Calculated properties

| compound | symmetry | case | functional | remark | result | lab value |
|---|---|---|---|---|---|---|
| MgCdZnO$_{3}$ | P3m1 | Li$_{Zn}$ defect, 1 in 4 | PBE+U+D3(BJ) | doubtful: the run may have ended in a false, metastable or unconverged electronic or spin state | net spin magnetic moment per cell 0.003 μB; max. atomic spin moment m$_{s}$ 0.000 μB | - |
| Pd (palladium) | - | (111) surface plane, 13.7 Å film | PW91 | doubtful: it includes the strain energy of another functional's geometry | surface energy γ 1.31 J/m^2 | Pd (fcc, Fm-3m): mean surface energy 2.1 J/m² |
| Li$_{2}$TaNbO$_{6}$ (010) | Amm2 | 6.6 Å film | GGA-PBEsol | - | IP 7.84 eV | - |
| V$_{3}$Al | Pm$\bar{3}$n | - | GGA-PBEsol | doubtful | DOS within ~0.4 eV of E$_{F}$ 1.459 states/eV per atom; near-E$_{F}$ spin polarization -4.73 % | - |
| Ca$_{3}$Cu$_{2}$O$_{4}$Cl$_{2}$ (101) | I4/mmm | 3.8 Å film | GGA-PBE | - | average distance from each atom to its closest neighbor 2.194 angstrom; distance between the top and bottom atomic planes of the slab 3.584 angstrom; closest atom–atom distance 1.926 angstrom | - |
| wurtzite MgO | P63mc | - | r²SCAN | - | volume per atom 11.8 Å³ per atom | MgO (Fm-3m): volume 9.33 Å³/atom (diffraction) |
| orthorhombic copper diselenide (010) | - | 12.5 Å film | GGA-PBE | - | work function φ 5.11 eV | - |
| MgAg$_{2}$Al | Fm$\bar{3}$m | - | GGA-PBEsol | - | DOS within ~0.4 eV of E$_{F}$ 0.238 states/eV per atom | - |
| rock-salt cesium chloride (001) | Fm$\bar{3}$m | 10.4 Å film | GGA-PBEsol | - | conduction band minimum below the vacuum level 1.11 eV | - |
| 1T-TaS2 | P-3m1 | sheet, 2 layers | PBE+D3(BJ) | - | average distance from each atom to its closest neighbor 2.467 angstrom; thickness t measured between outermost atomic centres 8.887 angstrom; mean layer spacing 5.794 angstrom | - |
| AgInSe$_{2}$ (silver indium selenide) | P4/nmm | (100) surface plane, 7.8 Å film | r²SCAN | - | IP 5.17 eV | - |
| HfTeSe | P3m1 | - | LAK | - | DOS within ~0.4 eV of E$_{F}$ 0.143 states/eV per atom | - |
| LaSi$_{2}$NbO$_{8}$ (100) | I$\bar{4}$m2 | 6.9 Å film | GGA-PBE | - | calculated energy gap 2.66 eV | - |
| NiAs-type nickel bismuthide (11$\bar{2}$0) | P6$_{3}$/mmc | 4.1 Å film | GGA-PBE | - | DOS within ~0.4 eV of E$_{F}$ 0.577 states/eV per atom | - |
| tetragonal perovskite strontium hafnate (100) | - | 5.8 Å film | GGA-PBE | - | IP 5.30 eV | - |
| In$_{2}$NP (11$\bar{2}$0) | P3m1 | 3.9 Å film | GGA-PBE | - | IP 5.33 eV | - |
| B2 NiAl | Pm-3m | - | SevenNet-l3i5 (machine-learned potential) | - | volume per atom 12.0 Å³ per atom | volume 11.96 Å³/atom (diffraction) |
| α-Rh$_{2}$As | - | As$_{Rh}$ (q = 0) defect, 24-atom cell, As-rich | GGA-PBEsol | - | E$_{form}$ 1.50 eV | - |
| Sn$_{6}$C$_{5}$Ge | P3m1 | N$_{C}$ defect (site 5 of 5), 1 in 15 | LDA | - | DOS within ~0.4 eV of E$_{F}$ 0.235 states/eV per atom | - |
| LaScO$_{3}$ (lanthanum scandate) | P3m1 | - | GGA-PBE | - | highest zone-center phonon frequency of the computed cell 660.6 cm-1 | - |
| V6BiSb3 | R3m | - | LDA | - | formation energy from the elements -0.05 eV per atom | - |
| BiSbTe3 | - | sheet | LDA | - | IP 5.32 eV | - |
| LaAgSb$_{2}$ (100) | P4/nmm | 6.6 Å film | GGA-PBEsol | - | DOS within ~0.2 eV of E$_{F}$ 0.572 states/eV per atom | - |
| Sb$_{2}$S$_{3}$ (antimony trisulfide) | C2/m | free-standing 2D crystal, 1 layer | PBE+D3(BJ) | - | conduction band minimum below the vacuum level 4.71 eV | - |
| In3P2As | P3m1 | (11-20) surface, 10.5 Å film | GGA-PBEsol | - | IP 5.07 eV | - |
| HfZrBr$_{8}$ | P2 | Te$_{Br}$ defect (site 2 of 4), 1 in 32 | PBE+D3(BJ) | - | lattice constant a 6.536 angstrom; cell parameter along the b axis 7.850 angstrom; unit-cell edge length c 6.691 angstrom; average distance from the dopant site to its nearest neighbor 2.727 angstrom; ΔV/V (per-atom volumes) 0.612 % | - |
| MgY$_{2}$Te$_{4}$ | P$\bar{6}$m2 | V$_{Te}$ (q = 0) defect (4-fold site), 28-atom cell, from the pure elements | PET-OMat-S (machine-learned potential) | - | E$_{form}$ 3.51 eV | - |
| romarchite (tin monoxide) | - | free-standing 2D crystal, 2 layers | LDA | - | cleavage energy E$_{cl}$ 0.57 J/m^2 | - |
| In$_{2}$TeSe | R3m | free-standing 2D crystal, 2 layers | LDA | doubtful | conduction band minimum below the vacuum level 4.89 eV | - |
| PdNiSi$_{4}$ | R$\bar{3}$m | Pd$_{Ni}$ (q = 0) defect, 24-atom cell | GGA-PBEsol | - | mean outward displacement of first-shell atoms from the defect site 0.085 angstrom; maximum change in position of a host atom 0.099 angstrom | - |
| IrSi (iridium monosilicide) | P2$_{1}$3 | (001) surface plane, 7.1 Å film | LDA | doubtful: it includes the strain energy of another functional's geometry | surface energy γ 1.92 J/m^2 | - |
| SnSe (tin selenide) | - | free-standing 2D crystal | HSE | - | IP 4.41 eV | - |